1. Zn2Te3O8 (C2/c): HSE06+D3 static dielectric constant 16 [expt.: static permittivity = 16.2 (polycrystal, microwave measurement)]
2. rutile-type MnF₂: PBEsol+U (remark: on the crystal relaxed again in that, with a U of 3.9 eV on Mn) static dielectric constant 8
3. Ag₂Mo₂O₇ (P1̄): PBE+U (remark: it relaxed far from the starting structure) static dielectric constant 15 [expt.: static permittivity = 13.3 (ceramic, microwave frequency, sintered at 460 °C)]
4. double perovskite Sr₂AlNbO₆: B3LYP static dielectric constant 30 [expt.: static permittivity = 25 (ceramic, microwave frequency)]
5. ferroelectric LiNbO₃ (R3c): r2SCAN0 static dielectric constant 33 [expt.: static permittivity = 28 (single crystal, along polar axis)]
6. weissbergite (TlSbS₂) (P1̄): PBEsol static dielectric constant 46 [expt.: static permittivity = 11.891 (300 K)]
7. perovskite KZnF₃: PBE static dielectric constant 11 [expt.: static permittivity = 8.6 (single crystal, infrared reflectivity at room temperature)]
8. cubic BAs: revPBE+D3 static dielectric constant 10
9. ZnCr2O4 (Fd-3m): PBE0 static dielectric constant 9
10. BeTe (F-43m): PBEsol static dielectric constant 9
11. BaFeF₄ (Cmc2₁): revPBE static dielectric constant 16